DFT results

L1₀-ordered AgAu
functional: DFT (PBE)
electronic DOS in a window of about ±0.4 eV centered on the Fermi energy: 0.277 states/eV per atom
ħω_p (directional average): 8.409 eV
ab-plane unscreened plasma frequency: 8.543 eV
ω_p ∥ c: 8.136 eV
bulk resistivity × MFP, directional mean: 9.295 10⁻¹⁶ Ω m²
resistivity–mean free path product in the basal plane: 8.867 10⁻¹⁶ Ω m²
lab value: Au0.5Ag0.5 (alloy, Fm-3m): plasma energy = 9.02 eV (film, Drude term of a Drude plus two-critical-point model)

chalcopyrite AgGaSe₂(110) slab (I4̄2d, no. 122), slab thickness = 6.3 Å
functional: r2SCAN meta-GGA
remark: doubtful: it includes the strain energy of another functional's geometry
surface energy γ: 0.35 J/m2

HfZrCN (P3m1, no. 156), neutral V_Zr center, periodic cell with 36 atoms
functional: DFT (PBEsol)
electronic DOS in a window of about ±0.4 eV centered on the Fermi energy: 0.309 states/eV per atom

WGeSi(110) slab (I4mm, no. 107), slab thickness = 6.9 Å
functional: vdW-DF
remark: doubtful: it includes the strain energy of another functional's geometry
surface energy γ: 1.70 J/m2

PdNiGe₂(100) slab (Pmn2₁, no. 31), slab thickness = 3.6 Å
functional: DFT (PBEsol)
electronic DOS in a window of about ±0.4 eV centered on the Fermi energy: 0.621 states/eV per atom

Sn₂SeTe (R3̄m, no. 166), Bi_Sn center, 1 of 14 replaced
functional: r2SCAN meta-GGA
remark: doubtful: it includes the strain energy of another functional's geometry
substitution energy E_sub: 0.79 eV

Ir₂Pd₂GeSi (P3m1, no. 156)
functional: PET-OMAD-S (machine-learned potential)
atomic volume: 14.5 Å^3/atom

Sr₃P₄(010) slab (Fdd2, no. 43), slab thickness = 4.3 Å
functional: r2SCAN meta-GGA
ionization potential: 3.29 eV

anosovite-type Ta₃N₅(001) slab, slab thickness = 15.5 Å
functional: DFT (PBE)
avg. NN distance r_NN: 1.978 angstrom
film thickness (nucleus to nucleus): 14.33 angstrom
shortest interatomic distance d_min: 1.857 angstrom

W2FeB2 (Immm)
functional: DFT (PBE)
electronic DOS in a window of about ±0.2 eV centered on the Fermi energy: 0.563 states/eV per atom

CoCuAl(110) slab (F4̄3m, no. 216), slab thickness = 9.7 Å
functional: DFT (PBE)
remark: doubtful: it includes the strain energy of another functional's geometry
surface energy γ: 1.33 J/m2

Ta2WMoS8 (Pmm2), neutral Mo-on-Ta antisite (site 1 of 2), 24-atom cell
functional: DFT (PBE)
electronic DOS in a window of about ±0.4 eV centered on the Fermi energy: 0.277 states/eV per atom

Lu(112̄0) slab (P6₃/mmc, no. 194), slab thickness = 6.9 Å
functional: r2SCAN meta-GGA
avg. NN distance r_NN: 3.316 angstrom
film thickness (nucleus to nucleus): 5.166 angstrom
shortest interatomic distance d_min: 3.278 angstrom

Sb₄S₃Se₃ (P2/m, no. 10), atomically thin sheet, 2L
functional: HSE06@PBE
theoretical bandgap: 0.61 eV
lab value: Sb4S3Se3 (alloy, Pnma): band gap = 1.33 eV (nanostructure, optical absorption)

diamond-cubic Ge (Fd-3m)
functional: DFT (PBE)
atomic volume: 23.9 Å^3/atom
lab value: volume = 22.63 Å³/atom (diffraction)

mullite-type Bi₂Al₄O₉, neutral V_O center (site 2 of 4), 30-atom cell, chemical potentials of the pure elements
functional: DFT-LDA
remark: doubtful: it includes the strain energy of another functional's geometry
energy of formation: 7.16 eV

NbMoN₂ (P3m1, no. 156)
functional: r2SCAN meta-GGA
electronic DOS in a window of about ±0.4 eV centered on the Fermi energy: 0.311 states/eV per atom

CoAl₃ (R3̄m, no. 166)
functional: DFT-LDA
magnetic moment: 0.10 Bohr magnetons per atom

FePdAs₂Se₂(100) slab (P2₁, no. 4), slab thickness = 17.5 Å
functional: DFT (PBE)
remark: doubtful: it includes the strain energy of another functional's geometry
surface energy γ: 0.83 J/m2

SnGe (I4̄m2, no. 119)
functional: DFT (PBEsol)
atomic volume: 28.6 Å^3/atom

arsenopyrite (FeAsS), (010) surface, slab thickness = 11.2 Å
functional: r2SCAN+rVV10
remark: doubtful
conduction band minimum below the vacuum level: 4.75 eV

Cu₂InGaO₄ (P3̄m1, no. 164)
functional: DFT (PBEsol)
remark: without LO-TO splitting
maximum zone-center phonon frequency (no LO-TO splitting): 731 cm^-1

ZrSn₂S₆, In_Sn center in a sheet, 1 of 6 replaced
functional: DFT (PBEsol)
theoretical width of the largest electronic gap close to E_F: 0.894 eV
theoretical HOMO-LUMO gap: 0.000 eV

PbGeSi₄ (P3m1, no. 156)
functional: TPSS
electronic DOS in a window of about ±0.4 eV centered on the Fermi energy: 0.120 states/eV per atom

HfZr₃Se₈ (P3̄m1, no. 164), atomically thin sheet, 1-layer slab
functional: rev-vdW-DF2
ionization potential: 5.74 eV

WMoSe₄ (Pmma, no. 51), neutral Mo_Se center (next to 2 Mo and 1 W), 24-atom cell, chemical potentials of the pure elements
functional: r2SCAN+rVV10
remark: doubtful: it includes the strain energy of another functional's geometry
energy of formation: 5.11 eV

GaAlP₂(112̄0) slab (R3m, no. 160), slab thickness = 3.9 Å
functional: RPBE
conduction band minimum below the vacuum level: 3.51 eV

Ag₂ZnSnO₄ (C2/m, no. 12)
functional: HSE06 hybrid DFT
theoretical bandgap: 1.51 eV

GeS₂, atomically thin sheet
functional: DFT (PBE)
lattice parameter a: 3.511 angstrom
vertical height h between the lowest and highest atoms: 2.857 angstrom

PbCO3, (010) film, about 8 Å thick, with S for the outermost O
functional: WC
ionization potential: 5.62 eV

Mo₄S₄SeTe₃ (Cm, no. 8)
functional: PBE+D3(BJ)
theoretical width of the largest electronic gap close to E_F: 0.307 eV
theoretical HOMO-LUMO gap: 0.307 eV

RbAsF6 (R-3)
functional: RPBE
theoretical direct gap E_g,dir: 5.102 eV